Computed values

DFT-LDA gives a two-dimensional (2D) nanosheet of BiSbSeTe$_2$ (Pm) (1 layer) a cleavage energy E$_{cl}$ of 0.42 J m⁻².

DFT (PBEsol) gives the (11-20) surface of GaBAsSb (R3m) (3.8 Å film) an ionization potential (IP) of 5.15 eV.

DFT (PBEsol) predicts that Zn substituting for Al (next to 8 Al, 2 Nb and 2 Ta) in TaNbAl6 (C2/m) (1 in 18) has a unit-cell parameter a of 9.359 angstrom, a b-axis lattice constant of 3.823 angstrom, a lattice constant c of 7.645 angstrom, an average distance from the impurity site to the 12 nearest atoms of 2.805 angstrom and a relative change in volume per atom of -0.096 %.

HSE06 hybrid DFT gives the (010) surface of Ga2AlAs2Sb (Cm) (4.2 Å film) a calculated minimum direct band gap of 2.282 eV.

DFT (PBE) predicts that Zn$_5$S$_4$Te (I$\bar{4}$m2) has an E$_{form}$ of -0.70 eV per atom.

DFT-LDA predicts that InGa2Al2P5 (Imm2) has a lowest zone-center optical phonon frequency (negative if imaginary) of 64.67 cm-1.

DFT-LDA gives a (11$\bar{2}$0)-oriented Al$_6$Ni surface (R$\bar{3}$m) (4.2 Å film) (remark: doubtful: it includes the strain energy of another functional's geometry) a surface energy γ of 1.39 J m⁻².

Experiment gives undoped PdK2Cl4 (P4/mmm) an optical gap of 1.83 eV (single crystal, 8 K, optical absorption). DFT (PBEsol) predicts that the neutral Pd vacancy in PdK$_2$Cl$_4$ (P4/mmm) (under +0.75% of biaxial strain in the (001) plane, 28-atom cell) has a calculated largest energy gap near the Fermi level of 2.332 eV and a calculated occupied-unoccupied gap of 0.000 eV.

Experiment gives RuO2 (tetragonal, P42/mnm) a work function of 5.2 eV. r2SCAN meta-GGA predicts that the (110) surface of RuO2 (Pa-3) (6.8 Å film) has a work function Φ of 4.97 eV.

PET-MAD-S 1.6 (machine-learned potential) predicts that a (11$\bar{2}$0)-oriented TaVC$_2$ surface (R$\bar{3}$m) (6.2 Å film) has a surface energy γ of 3.46 J m⁻².

r2SCAN meta-GGA predicts that a (10$\bar{1}$0)-oriented Ga$_2$AlIn$_3$N$_6$ surface (P31m) (10.1 Å film) has a calculated minimum direct band gap of 1.108 eV.

r2SCAN meta-GGA gives the neutral Te vacancy (site 5 of 5) in a sheet of Bi$_3$SbSeTe$_5$ (20-atom cell) (remark: doubtful) an electron affinity of 4.53 eV.

DFT-LDA predicts that the (100) surface of HfTiN (Pmn21) (6.2 Å film) (remark: doubtful: it includes the strain energy of another functional's geometry) has a surface energy γ of 2.99 J m⁻².

DFT (PBEsol) predicts that the (111) surface of L12 MnNi3 (Pm-3m) (8.2 Å film) has a magnetization M of 1.29 μB/atom.

DFT (PBEsol) predicts that Co$_2$BaAs$_2$ (I4/mmm) has a magnetization M of 0.13 μB/atom.

r2SCAN+rVV10 gives the neutral Te vacancy in NbWS$_3$Te (P3m1) (24-atom cell) (remark: doubtful) an average DOS within approximately ±0.4 eV of the Fermi level of 0.276 states/eV per atom.